Calculated properties

| crystal | symmetry | case | method | calculated band gap [eV] | expt. |
|---|---|---|---|---|---|
| Ag2CdZn3Ga2S8 | P1 | - | B1WC | 2.55 | - |
| SnTi2S5Se | Cm | - | SCAN | 0.46 | - |
| Ga2Al3As5 | Cm | -1.6% uniaxial strain along [100] | HSE06 | 1.94 | - |
| AgPbBr3 | P1 | - | LDA | 2.03 | - |
| AgAuAl2O4 | P-6m2 | at 10 GPa | HSE06 | 1.52 | - |
| V4CuZn | P4/mmm | - | LDA (VWN) | 0.00 | - |
| Cs4AuBr3 | Cmmm | - | HSE06 | 3.91 | - |
| BaB2GeO6 | R-3 | -0.75% uniaxial strain along [0001] | HSE06 | 6.11 | - |
| CH5NO2 | Pc | - | DD-RSH-CAM | 10.03 | - |
| SiO2 | C222_1 | +3% uniaxial strain along [001] | PBEsol0 | 8.11 | unstrained SiO2 (amorphous, fused silica): band gap = 8.9 eV |
| Pd4CuIn3 | P4/mmm | - | HSE06 | 0.00 | - |
| La2Pd2Si | Immm | - | SG4 | 0.00 | - |
| Na2Ni3Se4 | Fmmm | - | r²SCAN | 0.18 | - |
| K4GaBr5 | I4 | +3% biaxial strain in the (001) plane, other dimensions held | HSE06 | 4.47 | - |
| gray As | R-3m | -3% uniaxial strain along [11-20], other dimensions held | LDA (VWN) | 0.00 | unstrained As (amorphous): band gap = 1.18 eV (300 K) |
| Hg4Se3Te | R-3m | - | HSE06 | 0.00 | - |
| MgYScHfO6 | R3 | - | r²SCAN | 5.15 | - |
| GaScIn2N4 | Cm | -1% biaxial strain in the (100) plane | HSE06 | 2.30 | - |
| HfSe2BrCl | P1 | - | RS-DDH | 2.70 | - |
| WPtNi | I4mm | - | HSE06 | 0.00 | - |
| W4SiC2P | P-6m2 | - | AM05 | 0.00 | - |
| Y5LuN6 | C2/m | - | PBEsol | 0.00 | - |
| 2H-NbSe2 | P6_3/mmc | +3% shear strain between [1-100] and [0001] | r²SCAN | 0.00 | unstrained NbSe2 (P63/mmc): band gap = 0 eV (a metal, no gap) |
| Be2C3 | Pnnm | +3.6% uniaxial strain along [010], other dimensions held | HSE06 | 1.65 | - |
| LaYCu2O4 | P-3m1 | 1 + 1 superlattice | rev-vdW-DF2 | 2.65 | - |
| Si5GeSn4 | I-4m2 | at 4 GPa | HSE06 | 0.76 | - |
| AgMg2GaO4 | I-42m | - | DD-PBE0 | 3.35 | - |
| SrCu2SiAs | I4mm | on the lattice of SrPd2SiAs | HSE06 | 0.00 | - |
| Hf2GaBi3 | P-4m2 | -3% biaxial strain in the (001) plane | HSE06 | 0.00 | - |
| MgCu2GeSe4 | I-42m | - | HSE06 | 1.31 | - |
| CaCu2GaSi | I4mm | - | LAK | 0.00 | - |
| In4GaN5 | Imm2 | - | HSE06 | 0.81 | Ga0.2In0.8N (alloy, P63mc): band gap = 0.98 eV (film, 10 K, photoluminescence) |